## Ba3Ga3Si2TaO14 in P321
GGA-PBEsol results
density: 5.541 g/cm^3
⟨d_NN⟩: 1.857 angstrom
unit-cell parameter a: 8.506 angstrom
c-axis lattice parameter: 5.176 angstrom
mean Ta-site bond distance (CN = 6): 1.982 angstrom
measured: a = 8.515, c = 5.192 Å (298 K, diffraction)

## CeAsO4 in I41/a
MACE-MPA-0 (machine-learned potential) results
lowest q = 0 optical phonon frequency ν_opt (minus sign if imaginary): 98.25 1/cm

## GeP2Te4 in I-4m2, at 4 GPa
DFT-LDA results
volume: 23.6 Å3/atom

## IrNiCu in P3m1
r2SCAN meta-GGA results
remark: doubtful: it includes the strain energy of another functional's geometry
enthalpy of formation: 0.07 eV atom⁻¹

## Pt
DFT-LDA results
volume: 14.7 Å3/atom
measured: volume = 15.08 Å³/atom (diffraction)

## CaMg2Bi2 in P-3m1
GGA-PBEsol results
unit-cell parameter a: 4.734 angstrom
c-axis lattice parameter: 7.587 angstrom
density: 5.713 g/cm^3
⟨d_NN⟩: 2.988 angstrom
shortest Bi–neighbor distance in the first coordination shell: 2.917 angstrom
maximum first-shell bond length around bismuth: 3.271 angstrom
measured: a = 4.724 Å (trigonal CaAl2Si2-type, 300 K, powder XRD), density = 5.8 g/cm³ (Al2CaSi2 type, direct density measurement)

## wurtzite InAs
PBEsol0 results
calculated minimum direct band gap: 0.982 eV
measured: InAs (wurtzite, P63mc): band gap = 0.44 eV (nanostructure, 300 K, polarized photocurrent spectroscopy)

## beta-W
DFT-LDA results
remark: doubtful: it includes the strain energy of another functional's geometry
structural energy difference ΔE relative to the fcc phase: -397.9 meV atom⁻¹

## WSnS3Se in P3m1, -2% biaxial strain in the (0001) plane
vdW-DF-cx results
calculated band gap: 0.00 eV

## Bi₂CrS₂Te₂, two-dimensional crystal, in-plane ε_xx = ε_yy = +3%
GGA-PBEsol results
magnetic moment: 0.57 μ_B/atom

## PdTiSi₂ in Pmc2₁, orthorhombic, [001] axis strained uniaxially by -2.4%
r2SCAN meta-GGA results
average DOS within approximately ±0.2 eV of the Fermi level: 0.371 states/eV per atom
E_strain: 2.364 meV atom⁻¹
axial stress under uniaxial loading (tensile positive): -2.305 GPa

## Lu3CrO6 in Cmc21
PBE+U results
magnetic moment: 0.30 μ_B/atom